formula, space group, case, method, result, measured
Ru6 Si1 Zn1, P4/mmm, constrained to the Fe6ZnSi lattice, PBEsol+SOC, average DOS within approximately ±0.2 eV of the Fermi level 1.043 states/eV per atom, -
Mo1 Pd3, Pmmn, -, optPBE-vdW, average DOS within approximately ±0.2 eV of the Fermi level 0.786 states/eV per atom, -
Mo5 Ta1, Cmmm, under 15 GPa, r2SCAN, average DOS within approximately ±0.2 eV of the Fermi level 0.458 states/eV per atom, -
Be, P63/mmc, sheared by +1.8% between the [0001] and [11-20] axes, HSE06, average DOS within approximately ±0.2 eV of the Fermi level 0.054 states/eV per atom, -
C5 Mo2 Si2 Ti1, R3m, biaxially strained by -1% in the (0001) plane, PBEsol, average DOS within approximately ±0.2 eV of the Fermi level 0.433 states/eV per atom; strain energy per atom 2.846 meV per atom; mean biaxial stress (tension positive) -3.786 GPa, -
P2 Sc1 Y2 Zr1, Immm, biaxially strained by +0.8% in the (001) plane, PBEsol, average DOS within approximately ±0.2 eV of the Fermi level 1.090 states/eV per atom; strain energy per atom 1.579 meV per atom; mean biaxial stress (tension positive) 1.484 GPa, -
Cu1 Ga1 La1 Sr1, F-43m, constrained to the CaLaCuGa lattice, r2SCAN, "average DOS within approximately ±0.2 eV of the Fermi level 0.610 states/eV per atom; average band velocity magnitude at E_F 4.978 10⁵ m/s; free-carrier plasma energy averaged over all directions 4.473 eV; product of resistivity and electron mean free path, averaged over directions 14.49 10⁻¹⁶ Ω m²", -
body-centered cubic V, -, -, LDA, "average DOS within approximately ±0.2 eV of the Fermi level 1.690 states/eV per atom; average band velocity magnitude at E_F 4.210 10⁵ m/s; free-carrier plasma energy averaged over all directions 8.807 eV; product of resistivity and electron mean free path, averaged over directions 3.225 10⁻¹⁶ Ω m²", plasma energy 5.16 eV (Drude fit by eye to infrared optical constants)
P1 Pb1, R3m, -, LDA, average DOS within approximately ±0.2 eV of the Fermi level 0.291 states/eV per atom; average band velocity magnitude at E_F 5.683 10⁵ m/s, -
VRuCuZn, F-43m, -, WC, average DOS within approximately ±0.2 eV of the Fermi level 1.103 states/eV per atom; average band velocity magnitude at E_F 2.592 10⁵ m/s; spin polarization near the Fermi level 9.77 %; largest local magnetic moment (spin contribution) 0.286 Bohr magnetons, -
Hf4 N3, I4/mmm, constrained to the Nb4N3 lattice, r2SCAN, average DOS within approximately ±0.2 eV of the Fermi level 0.428 states/eV per atom, -
1T-MoTe2, P-3m1, -, rVV10, average DOS within approximately ±0.2 eV of the Fermi level 0.471 states/eV per atom; average band velocity magnitude at E_F 3.205 10⁵ m/s, -
BaCuInSi2, I-4m2, -, MS-B86bl, average DOS within approximately ±0.2 eV of the Fermi level 0.193 states/eV per atom, -
N2 O1 Sn1 Ti4, P-6m2, -, HSE06, average DOS within approximately ±0.2 eV of the Fermi level 0.418 states/eV per atom, -
Ag1 Au1 Ba1 Sr1, F-43m, -, PBEsol, average DOS within approximately ±0.2 eV of the Fermi level 0.713 states/eV per atom; average band velocity magnitude at E_F 5.207 10⁵ m/s; shear modulus (VRH average) 15.77 GPa; E_VRH 41.25 GPa; elastic modulus C11 55.80 GPa; elastic modulus C12 25.81 GPa, -
Al1 Cu6 In1, P-6m2, -, r2SCAN, average DOS within approximately ±0.2 eV of the Fermi level 0.308 states/eV per atom, -
Li7 Ni1, Fm-3m, -, OFR2, average DOS within approximately ±0.2 eV of the Fermi level 0.429 states/eV per atom, -
Hf2 N1 Ta1 Ti1, P4/mmm, -, MS-PBEl, average DOS within approximately ±0.2 eV of the Fermi level 0.600 states/eV per atom, -
Ge1 Mo3 Si2, P4/mmm, constrained to the Ru3GeSi2 lattice, HSE06, average DOS within approximately ±0.2 eV of the Fermi level 0.767 states/eV per atom, -
Ba1 Ni1 P2 V1, I-4m2, biaxially strained by -0.8% in the (110) plane, vdW-DF-cx, average DOS within approximately ±0.2 eV of the Fermi level 0.477 states/eV per atom; spin polarization near the Fermi level 45.40 %; largest local magnetic moment (spin contribution) 0.803 Bohr magnetons, -
As2 C2 Hf1 W3, P3m1, -, HSE06, average DOS within approximately ±0.2 eV of the Fermi level 0.366 states/eV per atom, -
Ti2SnN, P63/mmc, -, r2SCAN, average DOS within approximately ±0.2 eV of the Fermi level 0.718 states/eV per atom, -
Al2 Hf2 Ni3 Zn1, P-4m2, -, optB86b-vdW, average DOS within approximately ±0.2 eV of the Fermi level 0.478 states/eV per atom, -
Mn2As, P4/nmm, +3% uniaxial strain along [100], HSE06, average DOS within approximately ±0.2 eV of the Fermi level 0.193 states/eV per atom; spin polarization near the Fermi level -17.50 %; largest local magnetic moment (spin contribution) 4.454 Bohr magnetons; strain energy per atom 5.133 meV per atom; uniaxial stress (tension positive) 3.001 GPa, "unstrained Mn2As (tetragonal, P4/nmm): ordered moment 3.7 μB (powder, for Mn, Mn(I) site, neutron diffraction)"
Al3 Nb1 Rh2, P4/mmm, biaxially strained by +2% in the (001) plane, r2SCAN+rVV10, average DOS within approximately ±0.2 eV of the Fermi level 0.393 states/eV per atom; strain energy per atom 10.05 meV per atom; mean biaxial stress (tension positive) 5.674 GPa, -
alpha-Sn, Fd-3m, biaxially strained by -0.5% in the (110) plane, mBEEF, average DOS within approximately ±0.2 eV of the Fermi level 0.043 states/eV per atom; strain energy per atom 0.775 meV per atom; mean biaxial stress (tension positive) -0.485 GPa, -
Al3 Li2 Ni1 Y3, P-62m, -, PBEsol, average DOS within approximately ±0.2 eV of the Fermi level 0.933 states/eV per atom; spin polarization near the Fermi level -4.67 %; shear modulus (VRH average) 32.22 GPa; E_VRH 81.49 GPa; elastic modulus C11 89.35 GPa; elastic modulus C12 33.11 GPa, -
Ti2RuMoN4, P-6m2, on the lattice of Ti2NbMoN4, HSE06, average DOS within approximately ±0.2 eV of the Fermi level 0.416 states/eV per atom, -
Hf2NbTiN2, Amm2, -, PBEsol, "average DOS within approximately ±0.2 eV of the Fermi level 0.429 states/eV per atom; free-carrier plasma energy averaged over all directions 3.818 eV; product of resistivity and electron mean free path, averaged over directions 14.88 10⁻¹⁶ Ω m²", -
C1 Hf3 N3 Ti1, Pmmm, -, HSE06, average DOS within approximately ±0.2 eV of the Fermi level 0.292 states/eV per atom; shear modulus (VRH average) 190.5 GPa; E_VRH 464.2 GPa; polycrystalline Poisson's ratio ν (Hill average) 0.218; polycrystalline P-wave velocity 6.723 km s⁻¹; shear sound speed (polycrystalline) 4.035 km s⁻¹, -
As2 Cu2 Hf1, P-3m1, -, HSE06, average DOS within approximately ±0.2 eV of the Fermi level 0.087 states/eV per atom, -
C1 Ga1 W2, R3m, biaxially strained by +2.4% in the (0001) plane, rSCAN, average DOS within approximately ±0.2 eV of the Fermi level 0.541 states/eV per atom; average band velocity magnitude at E_F 5.253 10⁵ m/s, -